Simulation summary

* rock-salt HfN: DFT (PBEsol) Poisson's ratio (Hill average) 0.257, longitudinal speed of sound in a polycrystal 6.070 km/s, transverse speed of sound in a polycrystal 3.469 km/s, elastic Debye temperature 511.1 K; vs lab value: Poisson's ratio = 0.25 (cubic), Debye temperature = 421 K (calorimetric)
* B1 CsI: DFT (PBEsol) Poisson's ratio (Hill average) 0.307, longitudinal speed of sound in a polycrystal 2.030 km/s, transverse speed of sound in a polycrystal 1.071 km/s, elastic Debye temperature 93.22 K; vs lab value: CsI (CsCl type, Pm-3m): Poisson's ratio = 0.26, longitudinal speed of sound = 2.225 km/s (286 K, Hill average from single-crystal constants, ultrasonic pulse), transverse speed of sound = 1.276 km/s (286 K, Hill average of single-crystal elastic constants, ultrasonic pulse); CsI (Pm-3m): Debye temperature = 124 K (single crystal)
* MoNb (P21/m, monoclinic): DFT (PBEsol) Poisson's ratio (Hill average) 0.340, longitudinal speed of sound in a polycrystal 5.948 km/s, transverse speed of sound in a polycrystal 2.930 km/s, elastic Debye temperature 386.3 K; vs lab value: Nb0.5Mo0.5 (alloy, bcc, Im-3m): Debye temperature = 380 K (calorimetric)
* zinc-blende ZnO, biaxially strained by +1% in the (001) plane: DFT (PBEsol) Poisson's ratio (Hill average) 0.375, longitudinal speed of sound in a polycrystal 5.864 km/s, transverse speed of sound in a polycrystal 2.621 km/s, elastic Debye temperature 386.4 K; vs lab value: unstrained ZnO (P63mc): Poisson's ratio = 0.351 (ceramic, 298 K, 0.5% porosity), longitudinal speed of sound = 6.33 km/s, transverse speed of sound = 2.86 km/s (298 K), Debye temperature = 440 K (calorimetric, adiabatic calorimetry below 20 K)
* antifluorite Li2Te (Fm-3m, cubic): DFT (PBEsol) Poisson's ratio (Hill average) 0.219, longitudinal speed of sound in a polycrystal 3.863 km/s, transverse speed of sound in a polycrystal 2.317 km/s, elastic Debye temperature 271.0 K
* NaCl-type LiH, under 20 GPa: DFT-LDA Poisson's ratio (Hill average) 0.175, longitudinal speed of sound in a polycrystal 13.35 km/s, transverse speed of sound in a polycrystal 8.376 km/s, elastic Debye temperature 1551 K; vs lab value: LiH (Fm-3m) at ambient pressure: Poisson's ratio = 0.106 (isotropic average of measured elastic constants), longitudinal speed of sound = 10.67 km/s (polycrystal, 298 K, 6Li isotope, ultrasound), transverse speed of sound = 7.18 km/s (polycrystal, 298 K, 6Li isotope, ultrasound), Debye temperature = 1190 K (calorimetric, 7LiH, low-temperature value)
* AlN (F-43m, cubic): PET-OMAD-S (machine-learned potential) Poisson's ratio (Hill average) 0.253, longitudinal speed of sound in a polycrystal 10.35 km/s, transverse speed of sound in a polycrystal 5.948 km/s, elastic Debye temperature 898.2 K; vs lab value: AlN (P63mc): Poisson's ratio = 0.24 (ceramic, 298 K, hot-pressed), longitudinal speed of sound = 11350 m/s, Debye temperature = 1000 K (calorimetric, Debye fit to Cp over wide temperature range); AlN (wurtzite, P63mc): transverse speed of sound = 6333 m/s
* sphalerite ZnTe: PET-OMAD-S (machine-learned potential) Poisson's ratio (Hill average) 0.293, longitudinal speed of sound in a polycrystal 3.753 km/s, transverse speed of sound in a polycrystal 2.031 km/s, elastic Debye temperature 222.2 K; vs lab value: Poisson's ratio = 0.3 (isotropic average of measured elastic constants), longitudinal speed of sound = 3.8 km/s (298 K), Debye temperature = 220 K
* rock-salt RbBr (Fm-3m, cubic): DFT (PBE) Poisson's ratio (Hill average) 0.273, longitudinal speed of sound in a polycrystal 2.530 km/s, transverse speed of sound in a polycrystal 1.413 km/s, elastic Debye temperature 133.5 K; vs lab value: Poisson's ratio = 0.301 (rock salt, single crystal, 300 K, Hill average of measured single-crystal constants, ultrasonic pulse), longitudinal speed of sound = 2.591 km/s (isotropic speed), transverse speed of sound = 1.37 km/s (B1, polycrystal), Debye temperature = 130 K (measured at about half the Debye temperature)
* cubic perovskite ZnNaF3: DFT (PBE) Poisson's ratio (Hill average) 0.324, longitudinal speed of sound in a polycrystal 5.579 km/s, transverse speed of sound in a polycrystal 2.847 km/s, elastic Debye temperature 401.2 K
* B2 SiRu: PET-OMAD-S (machine-learned potential) Poisson's ratio (Hill average) 0.302, longitudinal speed of sound in a polycrystal 6.783 km/s, transverse speed of sound in a polycrystal 3.610 km/s, elastic Debye temperature 520.1 K
* antiperovskite Sr3NBi: PET-OMAD-S (machine-learned potential) Poisson's ratio (Hill average) 0.162, longitudinal speed of sound in a polycrystal 4.259 km/s, transverse speed of sound in a polycrystal 2.704 km/s, elastic Debye temperature 292.9 K